{"formula": "RbSrNbO4", "sg": "P212121", "xc": "G0W0 with the Bethe-Salpeter equation (from r2SCAN)", "theoretical optical band gap (G0W0-BSE) [eV]": 5.60, "lowest G₀W₀-BSE excitation energy at Q = 0 [eV]": 5.60, "theoretical exciton binding energy included in the optical gap [eV]": 1.19}
{"formula": "rhombohedral LAO", "xc": "G0W0 with the Bethe-Salpeter equation (from r2SCAN)", "remark": "estimated for the indirect exciton, with the direct one at 6.06 eV", "theoretical optical band gap (G0W0-BSE) [eV]": 5.97, "experimental value": "band gap 5.5 eV (rhombohedral perovskite, single crystal, 300 K, VUV optical absorption)"}
{"formula": "Be15Al4O21", "sg": "P31m, #157", "xc": "G0W0 with the Bethe-Salpeter equation (from r2SCAN)", "theoretical optical band gap (G0W0-BSE) [eV]": 9.74, "theoretical exciton binding energy included in the optical gap [eV]": 0.78}
{"formula": "C18H16N4S2", "sg": "P21/c", "xc": "G0W0 with the Bethe-Salpeter equation (from r2SCAN)", "remark": "estimated for the indirect exciton, with the direct one at 1.74 eV", "theoretical optical band gap (G0W0-BSE) [eV]": 1.45}